Simulation summary

BaPtTeO$_6$ (space group P312, #149) / DFT-HSE06 / formation energy: -1.44 eV per atom
Na$_3$AuIn$_2$ (space group Fd-3m, #227), neutral gold antisite on the sodium site, 24-atom simulation cell / GAM / density of states within about 0.4 eV of the Fermi level: 0.367 states/eV per atom
Mg5Pd4In4 (space group P-1), neutral Pd vacancy, 26-atom cell / DFT-HSE06 / density of states within about 0.4 eV of the Fermi level: 0.240 states/eV per atom
lanthanum aluminum oxide (space group Imma, #74) / HSE12s / theoretical widest gap near the Fermi level: 5.419 eV / theoretical gap between filled and empty levels: 5.419 eV [experimental value: LaAlO3 (R-3c): band gap 5.6 eV (single crystal, optical measurement)]
La$_2$Pd$_3$AgGe$_4$ (space group P-4m2, #115), neutral palladium vacancy (4-fold site), 30-site supercell, all Δμ = 0 relative to the elemental phases / DFT-r2SCAN / formation energy: 1.81 eV
NbVCo$_2$ (space group P4/mmm, #123), (110)-oriented surface, thickness t = 5.9 Å / DFT-PBEsol / surface energy: 2.55 J/m²
MoAl (space group Fd-3m, #227), (110)-oriented surface, thickness t = 8.7 Å / SevenNet-l3i5 (machine-learned potential) / surface energy: 1.90 J/m²
NaH3O2 (space group Pbca), neutral O vacancy (3-fold site), 48-atom cell, from the pure elements / HSE06+D3(BJ) (remark: doubtful: it includes the strain energy of another functional's geometry) / formation energy: 3.85 eV
MgCd$_3$SeTe$_3$ (space group P3m1, #156) / r2SCAN+D4 / mean electron effective mass: 0.14 electron masses
PtSeTe (space group P-3m1), neutral Te-on-Se antisite (site 1 of 2), 36-atom cell / rVV10 / density of states within about 0.4 eV of the Fermi level: 0.385 states/eV per atom
Zr$_2$NbTe$_6$ (space group C2/m, #12) / HISS / density of states within about 0.2 eV of the Fermi level: 0.371 states/eV per atom
molybdenum triselenide (space group Cmcm, #63) / DFT-HSE06 / theoretical band gap: 0.00 eV
wurtzite-stannite Ag$_2$ZnSiS$_4$, (110)-oriented surface, thickness t = 10.0 Å / mBEEF (remark: doubtful: it includes the strain energy of another functional's geometry) / surface energy: 0.17 J/m²
Ta5Ga2C3 (space group R-3m) / DFT-r2SCAN / density of states within about 0.4 eV of the Fermi level: 0.256 states/eV per atom
SrGa$_2$B$_2$O$_7$ (space group R32, #155), substitutional germanium on the boron site, 1 out of 8 / DD-r2SCANH / theoretical widest gap near the Fermi level: 4.847 eV / theoretical gap between filled and empty levels: 4.847 eV / net spin moment of the cell: 1 μB / largest spin moment on one atom: 0.143 μB
Ag$_4$Al$_5$ (space group I4/mmm, #139), (100)-oriented surface, thickness t = 4.3 Å / DFT-r2SCAN / work function: 4.32 eV
ScPtCu (space group I4mm, #107) / DFT (LDA) / density of states within about 0.2 eV of the Fermi level: 0.527 states/eV per atom / mean Fermi velocity: 4.318 10⁵ m/s
WSTe (space group Pm), sheet, 1 layer / r2SCAN+D3(BJ) / mean distance to the nearest neighbour: 2.506 Å / height between the outermost atoms: 3.691 Å / lattice constant a: 3.354 Å / lattice constant b: 5.769 Å
Ti$_3$RhCo$_4$Ir$_4$ (space group P2/m, #10) / DFT-PBEsol (remark: doubtful: two programs disagree under PBEsol) / volume: 12.7 Å³ per atom
SrAg$_2$GeSi (space group I4mm, #107), (100)-oriented surface, thickness t = 4.4 Å / rev-vdW-DF2 / work function: 3.54 eV
SrCa$_4$O$_5$ (space group C2/m, #12), (010)-oriented surface, thickness t = 5.1 Å / DFT-HSE06 / theoretical band gap: 2.50 eV
VW$_2$CN$_2$ (space group P-6m2, #187), (11-20)-oriented surface, thickness t = 7.1 Å / DFT-r2SCAN / mean distance to the nearest neighbour: 2.050 Å / distance between the film's outermost nuclei: 5.584 Å / shortest distance between two atoms: 1.918 Å
Fe (space group Fm-3m) / MACE-MPA-0 (machine-learned potential) / volume: 10.3 Å³ per atom [experimental value: Fe (Im-3m): volume 11.64 Å³/atom (10 K, diffraction)]
Sc2SiS, (11-20) film, about 7 Å thick ({110} on the underlying cubic axes) / mTASK / density of states within about 0.2 eV of the Fermi level: 0.308 states/eV per atom
In7GaSe8 (space group Cm), sheet, 2 layers / r2SCAN+D3(BJ) / mean electron effective mass: 0.17 electron masses
Ta4Nb2TiC7 (space group Cm) / DFT-r2SCAN / lattice constant a: 10.45 Å / lattice constant b: 3.147 Å / lattice constant c: 9.437 Å
Cu$_2$Ga$_2$STe$_3$ (space group C2, #5), substitutional silver on the copper site, 1 out of 8 / DFT-PBEsol / substitution energy: 0.20 eV
BiSbTe$_3$, neutral tellurium antisite on the bismuth site in a sheet, 20-atom simulation cell / DFT-PBEsol (remark: doubtful) / work function: 4.63 eV
Mg$_6$S$_5$Te (space group C222, #21) / DFT-PBEsol / mean electron effective mass: 0.27 electron masses
W$_7$Ag (space group Cmmm, #65), (100)-oriented surface, thickness t = 4.7 Å / DFT-PBEsol / work function: 4.31 eV
pyrite-type FeTe2 (space group Pa-3), (001) surface, 15.4 Å film / DFT (LDA) (remark: doubtful) / work function: 4.81 eV
CrZrTaC$_3$ (space group Imm2, #44) / DFT-HSE06 / density of states within about 0.2 eV of the Fermi level: 0.122 states/eV per atom / spin polarisation near the Fermi level: 9.09 % / largest spin moment on one atom: 2.590 μB